{"formula": "ZrTeFI", "sg": "P1, No. 1", "xc": "r2SCAN+D3(BJ)", "mean atomic volume [Å^3/atom]": 25.3}
{"formula": "Nb2Ru2C3", "sg": "C2/m, No. 12", "xc": "GGA-PBEsol", "mean atomic volume [Å^3/atom]": 11.7}
{"formula": "SnVO4", "sg": "Pmc2_1, No. 26", "xc": "GGA-PBEsol", "mean atomic volume [Å^3/atom]": 12.2}
{"formula": "Sn3CdTeSe3", "sg": "Amm2, No. 38", "xc": "r²SCAN", "mean atomic volume [Å^3/atom]": 27.6}
{"formula": "Ga2TaPO8", "sg": "Cmmm", "case": "at 6 GPa", "xc": "mBEEF", "mean atomic volume [Å^3/atom]": 9.5}
{"formula": "CoCr5", "sg": "Cmmm, No. 65", "xc": "GGA-PBEsol", "remark": "doubtful", "mean atomic volume [Å^3/atom]": 11.1}
{"formula": "Al5GaInP7", "sg": "R3m, No. 160", "xc": "revPBE0", "mean atomic volume [Å^3/atom]": 21.4}
{"formula": "AlW2C", "sg": "P6_3/mmc, No. 194", "xc": "r²SCAN", "mean atomic volume [Å^3/atom]": 13.2}
{"formula": "beta-mercury(II) sulfide", "case": "uniaxial strain ε = +1.2% along [110]", "xc": "r²SCAN", "mean atomic volume [Å^3/atom]": 26.2, "experiment": "unstrained HgS (F-43m): volume = 25.05 Å³/atom (diffraction)"}
{"formula": "MnZnGa4O8", "sg": "F-43m", "case": "-2% biaxial strain in the (111) plane", "xc": "GGA-PBEsol", "mean atomic volume [Å^3/atom]": 10.3}
{"formula": "VMnInF6", "sg": "P312, No. 149", "case": "uniaxial strain ε = -2.4% along [11-20]", "xc": "GGA-PBEsol", "mean atomic volume [Å^3/atom]": 16.3}
{"formula": "La2PdPtGa2N2", "sg": "P21/m", "xc": "GGA-PBEsol", "mean atomic volume [Å^3/atom]": 17.2}